Computed values

Bi2Sb2SeTe5, Sn substitutional on Sb in a sheet, 1 in 4 by PBEsol+D3(BJ) (remark: doubtful) => work function 4.97 eV
(10-10) YGaPb surface (space group P-62m), 6.6 Å film by LDA => work function 3.45 eV
(001) rutile VO2 surface (space group P42/mnm), 4.2 Å film by PBEsol => work function 4.83 eV; vs lab value: VO2 (P21/c): work function = 4.81 eV
MoAlB MAB phase (space group Cmcm), (001) surface, 7.7 Å film by PBE => work function 4.40 eV
CrIrCoPb (space group F-43m), (110) surface, 4.5 Å film by PBE (remark: doubtful: the run may have ended in a false, metastable or unconverged electronic or spin state) => work function 4.08 eV
(100) YVAl6 surface (space group I4mm), 8.0 Å film by LDA => work function 4.33 eV
Li2PtSb (space group F-43m), (110) surface, 4.5 Å film by PBEsol => work function 3.65 eV
(110) AgNiCuAl surface (space group P4mm), 8.2 Å film by PBE => work function 4.35 eV
(100) HfCoNiSi2 surface (space group P4/nmm), 5.5 Å film by r²SCAN => work function 4.63 eV
(010) CoB4 surface (space group Pnnm), 5.3 Å film by PBEsol => work function 5.62 eV
(11-20) MnNiSeTe surface (space group P3m1), 3.9 Å film by r²SCAN (remark: doubtful) => work function 4.99 eV
(11-20) CaGe2 surface (space group P63mc), 4.0 Å film by PBE => work function 3.28 eV
(110) AlSb surface, 6.5 Å film by r²SCAN => work function 5.09 eV; vs lab value: work function = 4.86 eV ((110) face)
Co3Ge2 (space group P-6m2), (11-20) surface, 7.8 Å film by PBE => work function 4.80 eV
Ag, (001) film, about 8 Å thick, with Pd for the outermost Ag by PBEsol => work function 5.17 eV
InBi (space group P63/mmc), (10-10) surface, 7.2 Å film by PBE+D3(BJ) => work function 4.11 eV